DFT results

In experiments on C (P63/mmc), the work function is 4.8 eV (film, 7 layers, Kelvin probe force microscopy in ultra-high vacuum).
Task: estimate the rev-vdW-DF2 result for a free-standing 2D crystal of rhombohedral C [R3̄m, No. 166] (1L) (remark: doubtful).
Answer: work function 4.39 eV

Task: estimate the LDA result for trigonal Fe-Co-Pt-Ni compound Fe₃CoPtNi(112̄0) [P3m1, No. 156] (4.0 Å slab).
Answer: work function 5.08 eV

Task: estimate the AM05 result for the (100) surface plane of tetragonal YRu₂P₂ (yttrium ruthenium phosphide) [I4/mmm, No. 139] (4.0 Å slab).
Answer: work function 3.96 eV

Experimentally, HfC (Fm-3m) has a work function of 3.4 eV.
Q: What does RPBE give for the (001) surface of rock-salt HfC [Fm-3m] (9.3 Å film)?
A: The work function is 3.87 eV.